Computed values

Ge1 Ir4 Si1 in P4/mmm was studied in r²SCAN, where its calculated energy band gap equals 0.0 eV. Li2Nb2Se3S in P3m1 (-3% uniaxial strain along [11-20]) was studied in PBEsol, where its calculated energy band gap equals 0.6 eV. Ga1 Mg1 Ru1 in Pmmm (+2.4% biaxial strain parallel to (100)) was studied in HSE06, where its calculated energy band gap equals 0.0 eV. Ag2 Ca1 Se2 in P3̄m1 was studied in HSEsol, where its calculated energy band gap equals 1.4 eV. Within PBEsol+DMFT, Cu4MnSe4 in I-42m (at 4 GPa) is found to have a calculated energy band gap of 0.0 eV. Within HSE06, ZnS in P3m1 (+2.4% biaxial strain in the (0001) plane) is found to have a calculated energy band gap of 3.2 eV. When unstrained ZnS (zincblende, F-43m) is measured, the band gap is 3.85 eV (19 K, measured value quoted from literature). Cd5 Mg1 S1 Se5 in R3 was studied in HSE06, where its calculated energy band gap equals 2.0 eV. Al4 As2 N1 Sb1 in I4̄ was studied in HSE06, where its calculated energy band gap equals 0.7 eV. Ga2 S1 Se1 in R3m was studied in HSE06+D3(BJ), where its calculated energy band gap equals 1.9 eV. Co3 Ga1 Mg2 in R3̄m (biaxially strained by +2% in the (0001) plane, cell otherwise fixed) was studied in HSE06, where its calculated energy band gap equals 0.0 eV. Within HISS, Cs3 Cu1 F6 in P1̄ (at p = 4 GPa) is found to have a calculated energy band gap of 4.8 eV. GaAlAs2 in P2/m (on the lattice of GaAlP2) was studied in HISS, where its calculated energy band gap equals 0.7 eV. L12 Ni3Co in Pm-3m (+1.6% biaxial strain in the (001) plane) was studied in HSE06, where its calculated energy band gap equals 0.0 eV. Within DD-RSH-CAM+SOC, Au1 Br2 Cs1 in C2/m is found to have a calculated energy band gap of 6.7 eV. Pd3Sn in I4/mmm was studied in PBEsol+DMFT, where its calculated energy band gap equals 0.0 eV. Within HISS, CoPb2I6 in C2/m is found to have a calculated energy band gap of 2.9 eV. Within evGW@r²SCAN, Al3 As6 Ga1 In3 Sb1 in Cm is found to have a calculated energy band gap of 1.2 eV. Bi2 F1 Lu1 O4 in C2/m was studied in HSE06, where its calculated energy band gap equals 3.4 eV. HfGe in P63/mmc (started as wurtzite) was studied in MS2, where its calculated energy band gap equals 0.0 eV. As measured, HfGe (Pnma) has a band gap of 0 eV (metallic, no gap). Hf1 O4 Zn2 in C2/m was studied in r²SCAN, where its calculated energy band gap equals 3.3 eV. RbSrCO3F in P-6m2 (+2% biaxial strain in the (10-10) plane, other dimensions held) was studied in LDA, where its calculated energy band gap equals 4.0 eV. ZrSi2C3 in P3m1 was studied in PBEsol, where its calculated energy band gap equals 0.8 eV. Within B1WC, In1 Li1 Sb1 in P3̄m1 is found to have a calculated energy band gap of 0.4 eV. Ba1 Ge2 Ru1 Zn1 in I4̄m2 was studied in revTPSS, where its calculated energy band gap equals 0.0 eV. Within GW (G₀W₀@PBEsol), C2 Na1 S2 in C2/m is found to have a calculated energy band gap of 2.4 eV. MgSiO₃ post-perovskite in Cmcm (shear strain of +3.38% between the [010] and [100] directions) was studied in HSE06, where its calculated energy band gap equals 7.1 eV. When unstrained MgSiO3 (enstatite, Pbca) is measured, the band gap is 8.8 eV (300 K, normal-incidence specular reflectance). Within PBEsol, Mo1 Nb1 Ta1 W1 in I4/mmm (-1.5% biaxial strain parallel to (001)) is found to have a calculated energy band gap of 0.0 eV. Within r²SCAN, Mg2GeSiN4 in I-4 is found to have a calculated energy band gap of 4.0 eV. Co1 La3 Sb1 in Pm3̄m was studied in PBEsol+DMFT, where its calculated energy band gap equals 0.0 eV. Within HSE06, Ge1 Hf2 Si1 Y2 in P4mm is found to have a calculated energy band gap of 0.0 eV. Ruddlesden-Popper Ba₂SnO₄ in I4/mmm (+1.6% biaxial strain parallel to (001)) was studied in PBEsol, where its calculated energy band gap equals 2.7 eV. Within HSE12s, Al4 Ga1 N5 in R3m (at p = 8 GPa) is found to have a calculated energy band gap of 4.2 eV.